First-principles data

r2SCAN+U+rVV10 run on RbAg2MnCl6 (space group P-1) finished: cell volume per atom = 29 Å³/atom
GW (G0W0@HSE06) run on CuGa3As2Se2 (space group P-4m2) finished: QP weight at the VBM = 0.76, QP renormalization factor Z_CBM = 0.80
r2SCAN+rVV10 run on Tl6SCl4 (space group P4/mnc) finished: stiffness matrix element C11 = 31.8 GPa, stiffness matrix element C12 = 17.7 GPa, stiffness matrix element C13 = 14.8 GPa, stiffness matrix element C33 = 50.5 GPa, stiffness matrix element C44 = 8.8 GPa, stiffness matrix element C66 = 14.5 GPa
r2SCAN run on NiUSe3 (space group Pnma) finished: average Bader volume per Ni atom = 12.1 Å3, average Bader volume per U atom = 19.8 Å3, average Bader volume per Se atom = 25.0 Å3
r2SCAN+rVV10 run on K2CeCl6 (space group C2/m) finished: electron density-of-states effective mass = 43 mₑ, effective density of states in the conduction band at 300 K = 7e+21 cm⁻³, CB1–CB2 separation = 0.18 eV, valence-band hole effective mass = 3.5 mₑ, effective hole mass for density of states calculations = 6.2 mₑ, effective density of states for holes at T = 300 K = 3.9e+20 cm⁻³
r2SCAN run on La2YHfP4 (space group P2/m) finished: free-carrier plasma frequency = 3.81 eV, Fermi velocity vF (rms) = 7.66 ×10⁵ m/s, product of resistivity and mean free path = 26.1 ×10⁻¹⁶ Ω m², minimum plasma frequency = 3.74 eV, largest principal value of ωp = 3.89 eV, ρ0λ along the best axis = 25.4 ×10⁻¹⁶ Ω m²
r2SCAN run on LaPtGe2 (space group Cmcm) finished: stiffness matrix element C44 = 54.3 GPa, stiffness matrix element C55 = 42.3 GPa, stiffness matrix element C66 = 53.5 GPa
GW (G0W0@r2SCAN) run on cubic BaZrO3 (space group Pm-3m) finished: calculated bandgap energy = 5.2 eV; vs experimental value: band gap 5.1 eV (powder, UV-vis diffuse reflectance)
r2SCAN run on DyIrSi3 (space group I4mm) finished: average Bader volume per Dy atom = 16.0 Å3, average Bader volume per Ir atom = 26.3 Å3, average Bader volume per Si atom = 14.2 Å3
r2SCAN+rVV10 run on BaScTe3 (space group C2/m) finished: dNN(Sc–Te) = 2.77 Å, first-neighbor distance r(Te–Te) = 2.84 Å, dNN(Ba–Te) = 3.39 Å
r2SCAN run on TiTa5 (space group Cmmm) finished: incompressibility = 179 GPa
r2SCAN run on La6IrZn5 (space group Cmmm) finished: bare conduction-electron plasma energy Ep = 3.21 eV, lowest principal unscreened plasma frequency = 3.14 eV, lowest plasmon energy = 11.78 eV, plasmonic FOM (−Re ε/Im ε) at 633 nm = 0.14, absorptance averaged over the solar spectrum in the opaque limit = 38 %, daylight transmission at 10 nm thickness = 21 %
r2SCAN+rVV10 run on PrIn2Cl5 (space group Pnma) finished: electron effective mass along the b axis = 0.70 mₑ, me* along a = 0.80 mₑ, conduction-band effective mass along c = 1.5 mₑ
HSE06 run on CPONCl2 (space group P2_1/c) finished: calculated bandgap energy = 4.8 eV
r2SCAN run on LaGdCu2O2Se2 (space group P4mm) finished: modulus of the gadolinium nuclear quadrupole coupling e²Qq/h = 509 MHz, position of the highest-frequency peak in the gadolinium NQR spectrum = 255 MHz, electric field gradient (EFG) Vzz at copper nuclei = 0.59 ×10²¹ V/m², asymmetry parameter of the electric field gradient at Cu = 0.46, modulus of the copper nuclear quadrupole coupling e²Qq/h = 3.14 MHz, position of the highest-frequency peak in the copper NQR spectrum = 1.62 MHz
r2SCAN run on In5GaSn2 (space group Pbam) finished: small-sphere absorption in water over the 400–700 nm range = 3.6 μm²/μm³, small-sphere absorption in water over the 700–1350 nm range = 0.92 μm²/μm³
r2SCAN run on CaLaZnSn (space group F-43m) finished: imaginary dielectric function ε2 (interband only) at 3 eV = 8.9, imaginary dielectric function ε2 (interband only) at 5 eV = 5.3
r2SCAN+rVV10 run on C8H32N4O16P4 (space group P-1) finished: stiffness matrix element C11 = 35.5 GPa, stiffness matrix element C12 = 14.8 GPa, stiffness matrix element C13 = 15.2 GPa, stiffness matrix element C22 = 30.8 GPa, stiffness matrix element C23 = 9.4 GPa, stiffness matrix element C33 = 38.7 GPa
r2SCAN run on OsSbS (space group P2_1/c), 189Os Mössbauer spectrum finished: isomer shift δ at the Os site referred to the iridium-189 source = 0.82 mm/s
r2SCAN run on ScAu2Al2 (space group I4/mmm) finished: heat of formation = -0.6 eV atom⁻¹
r2SCAN+U run on cubic LaCrO3 finished: average Bader volume per La atom = 17.6 Å3, average Bader volume per Cr atom = 6.9 Å3, average Bader volume per O atom = 11.2 Å3
r2SCAN+rVV10 run on K3YNp2Te6 (space group C2/m) finished: dNN(Y–Te) = 3.11 Å, dNN(Np–Te) = 3.17 Å, dNN(K–Te) = 3.48 Å
r2SCAN run on Sc4Ru7Ge6 (space group Im-3m) finished: imaginary dielectric function ε2 (interband only) at 0.5 eV = 48, imaginary dielectric function ε2 (interband only) at 0.75 eV = 40, imaginary dielectric function ε2 (interband only) at 1 eV = 32, imaginary dielectric function ε2 (interband only) at 1.25 eV = 31, imaginary dielectric function ε2 (interband only) at 1.5 eV = 20, imaginary dielectric function ε2 (interband only) at 2 eV = 22
r2SCAN+rVV10 run on C8H14CuN4O6 (space group P2_1) finished: effective density of states for holes at T = 300 K = 6.1e+20 cm⁻³, spacing between the uppermost valence band and the next one of like spin = 0.00 eV, energy distance to the opposite-spin VBM = 0.43 eV
r2SCAN run on CuAgZn2 (space group I-4m2) finished: Cu 3d electron count per atom (filled states) = 9.8, EF-referenced center of mass of the occupied Cu 3d partial DOS = -3.06 eV, Ag 4d electron count per atom (filled states) = 9.8, EF-referenced center of mass of the occupied Ag 4d partial DOS = -5.61 eV, Zn 3d electron count per atom (filled states) = 10, EF-referenced center of mass of the occupied Zn 3d partial DOS = -7.76 eV
r2SCAN run on Sr2CaGe2N2 (space group P2_1/m) finished: imaginary dielectric function ε2 (interband only) at 0.5 eV = 2.8, imaginary dielectric function ε2 (interband only) at 0.75 eV = 1.0, imaginary dielectric function ε2 (interband only) at 1 eV = 0.11, imaginary dielectric function ε2 (interband only) at 1.25 eV = 0.98, imaginary dielectric function ε2 (interband only) at 1.5 eV = 1.9, imaginary dielectric function ε2 (interband only) at 2 eV = 2.6
r2SCAN run on NiPt2Zn3 (space group P4/mmm) finished: Ni 3d electron count per atom (filled states) = 9.1, EF-referenced center of mass of the occupied Ni 3d partial DOS = -1.70 eV, Pt 5d electron count per atom (filled states) = 9.3, EF-referenced center of mass of the occupied Pt 5d partial DOS = -3.49 eV, Zn 3d electron count per atom (filled states) = 10, EF-referenced center of mass of the occupied Zn 3d partial DOS = -7.44 eV
r2SCAN+U run on Cs2BaNpO5 (space group Immm) finished: mean net atomic charge of Cs from Bader analysis = 0.83 e, mean net atomic charge of Ba from Bader analysis = 1.63 e, mean net atomic charge of Np from Bader analysis = 2.75 e, mean net atomic charge of O from Bader analysis = -1.21 e
r2SCAN run on CaCO3 (space group Ama2) finished: electron density-of-states effective mass = 2.3 mₑ, effective density of states in the conduction band at 300 K = 8.9e+19 cm⁻³, CB1–CB2 separation = 0.37 eV, valence-band hole effective mass = 3.5 mₑ, effective hole mass for density of states calculations = 7.0 mₑ, effective density of states for holes at T = 300 K = 4.7e+20 cm⁻³
r2SCAN run on NbRu3Al2 (space group P4/mmm) finished: small-sphere absorption in water over the 400–700 nm range = 8.5 μm²/μm³, small-sphere absorption in water over the 700–1350 nm range = 5.6 μm²/μm³
r2SCAN run on Ca3LaMg8 (space group R3m) finished: cell volume per atom = 28 Å³/atom
r2SCAN run on Pb3GeO5 (space group P2_1) finished: incompressibility = 30 GPa